Computed values

ordered Si0.25Ge0.75C (space group P-43m) / r2SCAN / bulk modulus B0: 198 GPa
ordered Rb0.5K0.5AgSe (space group P-3m1) / PET-OMat-S+D3(BJ) (machine-learned potential) / lowest q = 0 optical phonon frequency ν_opt (minus sign if imaginary): 45.10 cm-1
ordered In0.5Al0.5N (space group P3m1), +0.75% axial strain in the [0001] direction / r2SCAN / cell volume per atom: 13.0 Å³ per atom
ordered Mg0.75Hg0.25S (space group P-43m) / LMBJ / hole effective mass mh* harmonically averaged over directions: 0.749 m_0
GaB2P3 (space group P3m1), under 8 GPa / vdW-DF3-opt2 / calculated band-gap energy: 0.00 eV
AlZnMgCuS4 (space group I-4) / PBEsol / cell volume per atom: 19.4 Å³ per atom
NbHf3Ta4C4 (space group P1) / HSE06 / cell volume per atom: 14.6 Å³ per atom
AuZn2Y2Ca (space group I4mm) / MACE-MPA-0 (machine-learned potential) / formation energy from the elements: -0.50 eV per atom
HfBi2CaO6 (space group R3), (0001) plane strained biaxially by -1.2% / MACE-MPA-0 (machine-learned potential) (remark: without LO-TO splitting) / maximum zone-center phonon frequency (no LO-TO splitting): 627 cm-1
B2 CoTi / PBEsol / cell volume per atom: 12.7 Å³ per atom
Mo3Cr5 (space group P4/mmm) / PBEsol (remark: doubtful) / DOS within ~0.2 eV of EF: 0.677 states/eV per atom
Zn5S2Se3 (space group Imm2) / mBJ / calculated band-gap energy: 3.05 eV [measured: ZnS0.4Se0.6 (alloy, F-43m): band gap = 2.83 eV (film, optical transmittance)]
Zr8AgAuGa2 (space group P422) / HSE06 / DOS within ~0.4 eV of EF: 0.902 states/eV per atom / maximum zone-centre phonon frequency ω_max of the modelled cell: 239.6 cm-1 / formation energy referenced to the I422 phases of Zr4AgGa and Zr4AuGa: 1.902 meV/atom
Sc3Pt2Al (space group Immm) / MACE-MPA-0 (machine-learned potential) / bulk modulus B0: 107 GPa
Cd5STeSe3 (space group P1) / r2SCAN / electron effective mass: 0.10 m_0
Na4AuIBrCl (space group P2/m) / r²SCAN+D4 / electron effective mass: 0.34 m_0
Cu3V (space group I4/mmm), in the unit cell of VNi3 / PBEsol / DOS within ~0.2 eV of EF: 1.019 states/eV per atom / ⟨vF⟩: 2.054 10⁵ m/s / spin polarization around the Fermi energy: 9.03 % / largest atomic spin magnetic moment: 0.503 μB / isotropically averaged Drude plasma energy: 3.648 eV / in-plane Drude plasma frequency: 4.045 eV
ordered HgSe0.4Te0.6 (space group R3m) / r2SCAN / cell volume per atom: 33.1 Å³ per atom
KRb3Pt2H4 (space group P-4m2) / WC / cell volume per atom: 25.0 Å³ per atom
LuNaTe2 (space group R-3m) / AM05 (remark: without LO-TO splitting) / maximum zone-center phonon frequency (no LO-TO splitting): 167 cm-1
Au4BC (space group P4/mmm) / PBEsol (remark: without LO-TO splitting) / maximum zone-center phonon frequency (no LO-TO splitting): 234 cm-1
ordered Mg0.4Zn0.6S0.6Te0.4 (space group R3m), +2% axial strain in the [1-100] direction / PET-OMat-S (machine-learned potential) / cell volume per atom: 25.3 Å³ per atom
ordered Zr2Si0.75Ge0.25 (space group P422) / HSE06 / DOS within ~0.4 eV of EF: 0.353 states/eV per atom
Al2GaP2As (space group I-4m2), +4.5% axial strain in the [110] direction / r2SCAN / elastic strain energy: 12.80 meV/atom / σ (uniaxial, tension positive): 4.515 GPa
Sc2CuAl3 (space group Cm), on the lattice of Y2CuAl3 / HSE06 / calculated band-gap energy: 0.00 eV
CuBeP (space group P63mc) / LDA / calculated band-gap energy: 0.00 eV
Ca3GeO (space group Imma), (001) plane strained biaxially by +2.25% / MACE-MPA-0+D3(BJ) (machine-learned potential) / lowest q = 0 optical phonon frequency ν_opt (minus sign if imaginary): -46.08 cm-1
Ga6TiMg (space group P4/mmm) / r²SCAN+D3(BJ) / DOS within ~0.2 eV of EF: 0.353 states/eV per atom
AlCuY2 (space group Fm-3m) / r2SCAN / lowest q = 0 optical phonon frequency ν_opt (minus sign if imaginary): 62.85 cm-1
Mg4Pt2InAl (space group P-6m2) / HSE06 (remark: without LO-TO splitting) / maximum zone-center phonon frequency (no LO-TO splitting): 312 cm-1
CuLi3Cl4 (space group R3m) / vdW-DF2 (remark: without LO-TO splitting) / maximum zone-center phonon frequency (no LO-TO splitting): 399 cm-1
ZnSr2Ba (space group P4mm) / PET-OMAD-S (machine-learned potential) / Hill shear modulus: 10.75 GPa / Young's modulus E in the Hill approximation: 25.91 GPa / elastic tensor component C11: 34.22 GPa / elastic tensor component C12: 4.34 GPa / elastic tensor component C13: 8.21 GPa / elastic tensor component C33: 22.91 GPa